Computed values

## Ba2 Co4 O11 Y2 [P4/mmm, no. 123]
DFT-r2SCAN results
volume: 11.9 Å³/atom

## Ru5 Si3 [Pbam, no. 55]
DFT-r2SCAN results
volume: 12.9 Å³/atom

## La2AlO3N [Cmcm], no spin
r2SCANh results
volume: 12.9 Å³/atom

## SnTa2O6 [C2/c]
DFT-PBE results
volume: 13.4 Å³/atom
measured: SnTa2O6 (Cc): volume 12.85 Å³/atom (diffraction)

## Cu3 Li1 S2 [Ibam, no. 72]
r2SCANh results
volume: 17.9 Å³/atom

## Fe4 Li2 O11 Sr3 [Cmmm, no. 65]
r2SCAN+U results
volume: 11.1 Å³/atom

## Ca3 Mn3 O9 Y1 [P1, no. 1]
r2SCAN+U results
volume: 12.5 Å³/atom

## Cs2MgI2Br2 [Pnma]
r2SCAN+rVV10 results
volume: 43.0 Å³/atom

## Mn1 O4 V3 [R-3m, no. 166]
r2SCAN+U results
volume: 10.3 Å³/atom

## Cs5 Pt4 Tl1 [I4mm, no. 107]
DFT-r2SCAN results
volume: 55.6 Å³/atom

## B1 C1 Y1 [Cmcm, no. 63]
DFT-r2SCAN results
volume: 13.0 Å³/atom

## Fe1 La1 Sn2 [P4/nmm, no. 129]
DFT-r2SCAN results
volume: 26.0 Å³/atom